DFT results

## zincblende cuprous chloride
GGA-PBE results
volume: 20.0 Å^3/atom
measured: volume = 19.90 Å³/atom (diffraction)

## MoGeSi (1 1 0) surface (I4mm), slab thickness = 4.6 Å
BLYP results
remark: doubtful: it includes the strain energy of another functional's geometry
surface energy per unit area: 1.13 J/m²

## ordered In₀.₄Ga₀.₄Al₀.₂P (R3m)
HSEsol results
calculated band-gap energy: 1.57 eV

## MgBrI (P3m1), ultrathin sheet, 1 ML
HSE06@PBE results
calculated lowest direct band-gap energy E_dir: 4.496 eV

## ordered MgGa₀.₅Al₁.₅O₄ (R3̄m), neutral Vac(O) (next to 3 Al and 1 Mg), periodic cell with 28 atoms
r²SCAN results
mean outward NN displacement Δr around the defect: -0.036 Å
largest displacement of a host atom: 0.140 Å

## CoCdAs (P4/nmm), (100) surface, 6.0 Å film
GGA-PBE results
N(E) within ~0.2 eV of EF: 0.826 states/eV per atom
largest atomic spin magnetic moment: 0.000 μB

## Ge4S3Se5 (C2)
PET-OMat-S (machine-learned potential) results
min. optical phonon freq. at Γ (imag. as negative): 27.43 cm⁻¹

## Cu₂GaScO₄ (P3̄m1), In(Ga), 1 out of 4
PET-OMAD-S (machine-learned potential) results
ΔE_sub: 0.71 eV